Calculated properties

* Ca2FO3Sc (space group P4/nmm): WC atomic volume 13.6 Å^3/atom
* KO3Ru (space group R-3): PBEsol+DMFT maximum long-time d-shell magnetic moment in the paramagnetic phase 0.268 μ_B, largest instantaneous d-shell magnetic moment 1.653 μ_B, quasiparticle mass enhancement factor m*/m_b 1.270
* CH3SiNO (space group Pnma): rVV10 atomic volume 12.2 Å^3/atom
* Mn2Co5Si (space group Pbam): vdW-DF2 calculated bandgap energy 0.00 eV
* ordered GeSe0.25Te0.75 (space group Pmc21), ε_biax = -1.5% in the (001) plane: r2SCAN+rVV10 maximum distance from Se to its first-shell neighbors 2.666 Å, out-of-plane strain normal to (001) -0.117 %
* PbSc4Te3 (space group Pm-3m): MACE-MPA-0 (machine-learned potential) arithmetic mean of the Voigt and Reuss shear moduli 33.39 GPa, VRH Young's modulus 84.08 GPa, stiffness matrix element C11 138.2 GPa, stiffness matrix element C12 18.19 GPa, stiffness matrix element C44 22.07 GPa, Hill-averaged Poisson ratio 0.259
* O8Si3Sr2 (space group C2/m): MS2 calculated bandgap energy 4.20 eV
* HgSeTeZn (space group C2), P1 chemical order, 50% hetero-pairs: Stillinger-Weber (force field) bulk elastic modulus 58 GPa
* Cd3PbS2Te2 (space group Pm): PBEsol+D3(BJ) (remark: doubtful: it includes the strain energy of another functional's geometry) formation enthalpy -0.29 eV atom⁻¹
* BeHg5S3Se3 (space group P3m1): MS1 (remark: doubtful: it includes the strain energy of another functional's geometry) formation enthalpy -0.24 eV atom⁻¹
* Na2ScCrO4 (space group P2/m): PBEsol direction-averaged hole mass m_h (harmonic mean) 2.514 m_e, largest atomic spin magnetic moment 2.767 μ_B
* half-Heusler BiNiY, ε_biax = +2% in the (001) plane: PBEsol lowest Γ-point phonon frequency excluding acoustic modes (imaginary reported as negative) 137.3 cm^-1
* Bi2TeO6 (space group Aea2), -1.5% biaxial strain in the (001) plane: r2SCAN lattice constant a 5.304 Å, unit-cell parameter b 16.45 Å, cell parameter along the c axis 5.439 Å, density ρ 8.982 g/cm3, mean nearest-neighbour (NN) spacing 2.047 Å, minimum distance from O to its nearest neighbors 1.864 Å
* Au4LaPb3 (space group P4/mmm): WC calculated bandgap energy 0.00 eV
* LuCo2Ga2 (space group I4/mmm): PBEsol formation enthalpy -0.38 eV atom⁻¹
* Tl2S (dithallium sulfide) (space group C2/m): PBEsol atomic volume 28.3 Å^3/atom [experiment: Tl2S (R3): volume 28.91 Å³/atom (diffraction)]
* WNi5Al4 (space group P4/mmm), +3% biaxial strain in the (001) plane, other dimensions held: r2SCAN+SOC calculated bandgap energy 0.00 eV
* CMn2 (space group C2/m), FM configuration: PBEsol+SOC electronic DOS in a window of about ±0.4 eV centered on the Fermi energy 1.012 states/eV per atom, largest atomic spin magnetic moment 1.844 μ_B, largest absolute orbital contribution to an atom's magnetic moment 0.010 μ_B
* BMnSi (space group P21/m): PBEsol+DMFT maximum long-time d-shell magnetic moment in the paramagnetic phase 0.150 μ_B, largest instantaneous d-shell magnetic moment 1.838 μ_B, quasiparticle mass enhancement factor m*/m_b 1.287
* MnPt7Si2 (space group I4/mmm): WC (remark: doubtful: it includes the strain energy of another functional's geometry) formation enthalpy -0.56 eV atom⁻¹
* Ti3MoAl2 (space group P4/mmm), at 8 GPa: WC atomic volume 15.0 Å^3/atom
* As3BIn3N (space group Cm): PBEsol atomic volume 21.1 Å^3/atom
* CsKZn2As2 (space group P-3m1): r2SCAN formation enthalpy -0.59 eV atom⁻¹
* CGa2Ti6 (space group P4/mmm): r2SCAN bulk elastic modulus 140 GPa